* Li$_{3}$CaMnN$_{3}$ (lithium calcium manganese nitride) (R-3), Sb$_{\mathrm{Ca}}$, 1 in every 4 substituted: GGA-PBE lattice constant a 5.754 Å, lattice constant c 18.59 Å, mean distance from the doped site to its 6 nearest neighbours 2.504 Å, change in volume per atom 1.624 %
* CoNi4Al2Si3 (Amm2): r²SCAN lattice constant a 2.811 Å, lattice constant b 3.968 Å, lattice constant c 19.76 Å
* ScAl$_{2}$N$_{3}$ (scandium aluminum nitride) (P-3m1): GGA-PBE lattice constant a 3.505 Å, lattice constant c 12.68 Å
* GaAl$_{3}$O$_{6}$ (gallium aluminum oxide) (R3), Cd$_{\mathrm{Ga}}$, 1 in every 4 substituted: GGA-PBE lattice constant a 4.913 Å, lattice constant c 13.33 Å, mean distance from the doped site to its 6 nearest neighbours 2.216 Å, change in volume per atom 2.352 %
* RbMnSb (rubidium manganese antimonide) (P4/nmm), vanadium at the Mn position, (001) biaxial strain ε$_{∥}$ = -1.5% (ordered-cell indexing), 1 of 8 sublattice sites: GGA-PBEsol lattice constant a 4.497 Å, lattice constant c 8.709 Å, mean distance from the doped site to its 4 nearest neighbours 2.715 Å, change in volume per atom -0.148 %
* Hf$_{2}$ZrC$_{2}$N (P3m1), Sn$_{\mathrm{Hf}}$ (next to 6 C), 5.56% Sn doping, +2.4% biaxial strain in the (0001) plane: GGA-PBE lattice constant a 3.356 Å, lattice constant c 7.931 Å, mean distance from the doped site to its 6 nearest neighbours 2.396 Å, change in volume per atom 0.029 %
* Zr$_{2}$GeSiO$_{8}$ (I-4), Hf$_{\mathrm{Zr}}$ (site 2 of 2), 1 in every 4 substituted: DFT-LDA lattice constant a 4.766 Å, lattice constant c 10.38 Å, mean distance from the doped site to its 8 nearest neighbours 2.173 Å, change in volume per atom -0.351 %
* Sr$_{3}$CrN$_{3}$ (strontium chromium nitride) (P6$_{3}$/m): GGA-PBE lattice constant a 7.827 Å, lattice constant c 5.252 Å; vs observed: a = 7.724, c = 5.249 Å (single crystal, single-crystal X-ray diffraction)
* SrPtSi (P213): GGA-PBEsol lattice constant a 6.480 Å, density 7.587 g/cm³, mean distance to the nearest neighbour 2.613 Å, shortest distance between two atoms 2.339 Å; vs observed: a = 6.499 Å (single crystal, 293 K, single-crystal X-ray diffraction)
* TiMoN2 (P3m1), In substituting for Mo (site 2 of 2), 1 in 8: r²SCAN lattice constant a 2.891 Å, lattice constant c 11.15 Å, mean distance from the doped site to its 6 nearest neighbours 2.338 Å, change in volume per atom 2.139 %
* In$_{2}$GaP$_{3}$ (indium gallium phosphide) (I-4m2): GGA-PBEsol lattice constant a 4.041 Å, lattice constant c 17.29 Å
* Sn$_{2}$GeSeTe$_{2}$ (P3m1): GGA-PBEsol lattice constant a 4.269 Å, lattice constant c 10.59 Å, density 6.400 g/cm³, mean distance to the nearest neighbour 2.933 Å, shortest distance between two atoms 2.881 Å
* Ba$_{3}$TaTi$_{2}$O$_{9}$ (barium tantalum titanium oxide) (P-3m1), F$_{\mathrm{O}}$ (next to 2 Ti), 1 in every 18 substituted: GGA-PBE lattice constant a 5.753 Å, lattice constant c 7.055 Å, mean distance from the doped site to its 2 nearest neighbours 2.219 Å, change in volume per atom 0.965 %
* TiIrO$_{4}$ (titanium iridium oxide) (Cmmm), N$_{\mathrm{O}}$ (next to 2 Ir and 1 Ti), 6.25% N substitution: r²SCAN lattice constant a 6.434 Å, lattice constant b 6.493 Å, lattice constant c 3.058 Å, mean distance from the doped site to its 3 nearest neighbours 1.959 Å, change in volume per atom 0.446 %
* InGaS2 (R3m), Sn substituting for Ga, 1 in 7: PBE+D3(BJ) lattice constant a 3.776 Å, lattice constant c 23.61 Å, mean distance from the doped site to its 4 nearest neighbours 2.691 Å, change in volume per atom 2.636 %
* MgZnSn2O6 (R3): GGA-PBEsol lattice constant a 5.294 Å, lattice constant c 14.10 Å
* Ga$_{2}$AlN$_{3}$ (gallium aluminum nitride) (P6$_{3}$mc): GGA-PBE lattice constant a 3.187 Å, lattice constant c 15.53 Å
* HfFeGe (hafnium iron germanide) (P31m): GGA-PBEsol lattice constant a 6.445 Å, lattice constant c 3.678 Å
* Al3AsP2 (P3m1): r²SCAN lattice constant a 3.917 Å, lattice constant c 9.598 Å
* ScYN$_{2}$ (scandium yttrium nitride) (P4/mmm): GGA-PBEsol lattice constant a 3.315 Å, lattice constant c 4.674 Å
* W4Se7Te (P3m1), Sb substituting for Se (site 2 of 7), 1 in 28: PBE+D3(BJ) lattice constant a 3.313 Å, lattice constant c 25.83 Å, mean distance from the doped site to its 3 nearest neighbours 2.748 Å, change in volume per atom 0.397 %
* InGa$_{5}$N$_{6}$ (indium gallium nitride) (Cm): GGA-PBEsol lattice constant a 16.90 Å, lattice constant b 3.233 Å, lattice constant c 5.272 Å, density 6.314 g/cm³, mean distance to the nearest neighbour 1.956 Å, β of the conventional cell 90.10 °
* L10 PtPd (P4/mmm), under -0.5% of biaxial strain in the (001) plane: GGA-PBEsol lattice constant a 2.738 Å, lattice constant c 3.920 Å
* HfSTe (P3m1): PBE+D3(BJ) lattice constant a 3.738 Å, lattice constant c 6.231 Å, density 7.449 g/cm³, mean distance to the nearest neighbour 2.651 Å, mean spacing of the layers 6.231 Å